Computed values

NbPtGa in P-62m | PET-OMAD-S (machine-learned potential) | bulk modulus 190 GPa
PdNi3 in I4/mmm | r2SCAN meta-GGA | net magnetic moment 0.7 μB/atom; vs observed: Ni0.75Pd0.25 (alloy, Fm-3m): saturation moment per atom 0.59 μB